Calculated properties

When ordered Sn0.25Si0.75 (P3m1) is calculated with PBEsol, the elastic constant C44 is 35.22 GPa, the Poisson's ratio (Hill average) is 0.269, the Vickers hardness (empirical estimate) is 6.078 GPa, the longitudinal speed of sound in a polycrystal is 5.925 km/s, the transverse speed of sound in a polycrystal is 3.331 km/s and the elastic Debye temperature is 386.8 K.
We ran SevenNet-0 (machine-learned potential) on SnAg2Au (P3m1) and found that its elastic constant C44 is 8.22 GPa, its Poisson's ratio (Hill average) is 0.455, its longitudinal speed of sound in a polycrystal is 2.643 km/s, its transverse speed of sound in a polycrystal is 0.757 km/s and its elastic Debye temperature is 94.28 K.
We ran PBEsol on NaCl-type potassium hydride and found that its elastic constant C44 is 10.08 GPa, its Poisson's ratio (Hill average) is 0.199, its longitudinal speed of sound in a polycrystal is 4.433 km/s, its transverse speed of sound in a polycrystal is 2.716 km/s and its elastic Debye temperature is 318.6 K.
When ordered AlAs0.5Sb0.5 (P-4m2) is calculated with PET-OMat-S (machine-learned potential), the elastic constant C44 is 41.84 GPa, the Poisson's ratio (Hill average) is 0.260, the Vickers hardness (empirical estimate) is 4.946 GPa, the longitudinal speed of sound in a polycrystal is 5.099 km/s, the transverse speed of sound in a polycrystal is 2.902 km/s and the elastic Debye temperature is 321.1 K.
When AlBN2 (P-4m2) is calculated with PET-OMAD-S (machine-learned potential), the elastic constant C44 is 189.8 GPa, the Poisson's ratio (Hill average) is 0.238, the Vickers hardness (empirical estimate) is 25.01 GPa, the longitudinal speed of sound in a polycrystal is 11.93 km/s, the transverse speed of sound in a polycrystal is 6.992 km/s and the elastic Debye temperature is 1151 K.
We ran PET-MAD-S 1.6 (machine-learned potential) on Li2GeN2 (I4/mmm) and found that its elastic constant C44 is 5.70 GPa and its Poisson's ratio (Hill average) is 0.338.
When InPd2Au (P-3m1) is calculated with PBEsol, the elastic constant C44 is 57.46 GPa, the Poisson's ratio (Hill average) is 0.398, the longitudinal speed of sound in a polycrystal is 3.786 km/s, the transverse speed of sound in a polycrystal is 1.556 km/s and the elastic Debye temperature is 205.0 K.
When SrSi2 (P4332) is measured, the Debye temperature is 380 K (polycrystal, from elastic constants, quoted from Hashimoto et al.). We ran PET-OMat-S (machine-learned potential) on SrSi2 (strontium disilicide) (P-3m1) and found that its elastic constant C44 is 49.11 GPa, its Poisson's ratio (Hill average) is 0.210, its longitudinal speed of sound in a polycrystal is 5.574 km/s, its transverse speed of sound in a polycrystal is 3.375 km/s and its elastic Debye temperature is 387.3 K.
We ran PW91 on TiRu (Pm-3m) (fixed RuAl cell) and found that its elastic constant C44 is 106.1 GPa, its Drude plasma energy (mean over directions) is 5.304 eV, its resistivity times mean free path, ρλ (mean over directions) is 13.17 10⁻¹⁶ Ω m², its Poisson's ratio (Hill average) is 0.309, its longitudinal speed of sound in a polycrystal is 7.164 km/s and its transverse speed of sound in a polycrystal is 3.768 km/s.
Experimentally, ZnSe (F-43m) has a C44 of 39.84 GPa (cubic, single crystal, 300 K, ultrasonic), a Poisson's ratio of 0.28 (polycrystal, CVD), a longitudinal speed of sound of 4.37 km/s, a transverse speed of sound of 2.46 km/s and a Debye temperature of 273 K (from elastic constants, from measured elastic constants). When zinc-blende ZnSe (F-43m) is calculated with PBEsol, the elastic constant C44 is 39.59 GPa, the Poisson's ratio (Hill average) is 0.308, the longitudinal speed of sound in a polycrystal is 4.405 km/s, the transverse speed of sound in a polycrystal is 2.321 km/s and the elastic Debye temperature is 274.0 K.
We ran PBEsol on Al2PtRh (P4/mmm) and found that its elastic constant C44 is 100.2 GPa.
We ran PBEsol on GaCaSiH (P3m1) and found that its elastic constant C44 is 41.13 GPa, its Poisson's ratio (Hill average) is 0.196, its longitudinal speed of sound in a polycrystal is 5.840 km/s, its transverse speed of sound in a polycrystal is 3.592 km/s and its elastic Debye temperature is 464.1 K.
When ScBi (scandium monobismuthide) (Fm-3m) (fixed ScSb cell) is calculated with PBEsol, the elastic constant C44 is 20.66 GPa, the Poisson's ratio (Hill average) is 0.304, the longitudinal speed of sound in a polycrystal is 3.989 km/s, the transverse speed of sound in a polycrystal is 2.116 km/s and the elastic Debye temperature is 242.4 K.
When BeTe (F-43m) is calculated with PBE, the elastic constant C44 is 49.69 GPa, the Poisson's ratio (Hill average) is 0.212, the longitudinal speed of sound in a polycrystal is 4.729 km/s, the transverse speed of sound in a polycrystal is 2.860 km/s and the elastic Debye temperature is 332.3 K.
Experimentally, CaO (Fm-3m) at ambient pressure has a C44 of 81 GPa (single crystal, single-crystal ultrasonics) and a Poisson's ratio of 0.21 (300 K, isotropic average from elastic moduli). Experimentally, CaO (rock salt, Fm-3m) at ambient pressure has a longitudinal speed of sound of 7.933 km/s (273 K, Hill average of single-crystal constants, ultrasonic pulse), a transverse speed of sound of 4.88 km/s (polycrystal) and a Debye temperature of 674.4 K (298 K, from elastic constants, Hill average, pulse ultrasonics). We ran LDA on rock-salt burnt lime (at a pressure of 4 GPa) and found that its elastic constant C44 is 81.35 GPa, its Poisson's ratio (Hill average) is 0.236, its longitudinal speed of sound in a polycrystal is 8.622 km/s, its transverse speed of sound in a polycrystal is 5.065 km/s and its elastic Debye temperature is 716.8 K.
When V2WCN2 (P3m1) is calculated with PET-MAD-S 1.6 (machine-learned potential), the elastic constant C44 is 219.7 GPa, the Poisson's ratio (Hill average) is 0.193, the longitudinal speed of sound in a polycrystal is 7.944 km/s, the transverse speed of sound in a polycrystal is 4.898 km/s and the elastic Debye temperature is 766.1 K.
We ran MACE-MPA-0 (machine-learned potential) on VPdSi (P4/nmm) (remark: doubtful: the cell is unstable against strain in DFT) and found that its elastic constant C44 is 67.23 GPa and its Poisson's ratio (Hill average) is 0.366.
When TaWTiRu (F-43m) (on the lattice of TaWMoRu) is calculated with r2SCAN, the elastic constant C44 is 63.43 GPa, the Drude plasma energy (mean over directions) is 5.260 eV, the resistivity times mean free path, ρλ (mean over directions) is 11.83 10⁻¹⁶ Ω m², the Poisson's ratio (Hill average) is 0.355, the longitudinal speed of sound in a polycrystal is 4.974 km/s and the transverse speed of sound in a polycrystal is 2.357 km/s.
When rutile ruthenia is calculated with PET-OMAD-S (machine-learned potential), the elastic constant C44 is 103.3 GPa and the Poisson's ratio (Hill average) is 0.344.
When ordered Mg0.5Cd0.5Se (P3m1) is calculated with PET-OMAD-S (machine-learned potential), the elastic constant C44 is 11.09 GPa, the Poisson's ratio (Hill average) is 0.377, the longitudinal speed of sound in a polycrystal is 3.779 km/s, the transverse speed of sound in a polycrystal is 1.679 km/s and the elastic Debye temperature is 187.6 K.
Measurements on Cr (Im-3m) at ambient pressure find a C44 of 101 GPa (single crystal), a Poisson's ratio of 0.21 (isotropic), a longitudinal speed of sound of 6608 m/s (293 K), a transverse speed of sound of 4.01 km/s and a Debye temperature of 630 K (calorimetric, low-temperature limit). When Cr (Im-3m) (at 4 GPa) is calculated with PBEsol, the elastic constant C44 is 106.2 GPa, the Poisson's ratio (Hill average) is 0.306, the longitudinal speed of sound in a polycrystal is 7.820 km/s, the transverse speed of sound in a polycrystal is 4.137 km/s and the elastic Debye temperature is 619.7 K.
We ran PET-OMAD-S (machine-learned potential) on SnNaP (P63mc) and found that its elastic constant C44 is 12.38 GPa, its Poisson's ratio (Hill average) is 0.254, its longitudinal speed of sound in a polycrystal is 3.771 km/s, its transverse speed of sound in a polycrystal is 2.165 km/s and its elastic Debye temperature is 244.9 K.
When TlKO2 (R-3m) is calculated with PET-OMAD-S (machine-learned potential), the elastic constant C44 is 30.81 GPa, the Poisson's ratio (Hill average) is 0.313, the longitudinal speed of sound in a polycrystal is 4.079 km/s, the transverse speed of sound in a polycrystal is 2.129 km/s and the elastic Debye temperature is 284.0 K.
We ran PBEsol+D3(BJ) on rock-salt lanthanum monosulphide (Fm-3m) and found that its elastic constant C44 is 23.01 GPa, its Drude plasma energy (mean over directions) is 6.093 eV, its resistivity times mean free path, ρλ (mean over directions) is 10.68 10⁻¹⁶ Ω m², its Poisson's ratio (Hill average) is 0.296, its longitudinal speed of sound in a polycrystal is 5.171 km/s and its transverse speed of sound in a polycrystal is 2.784 km/s.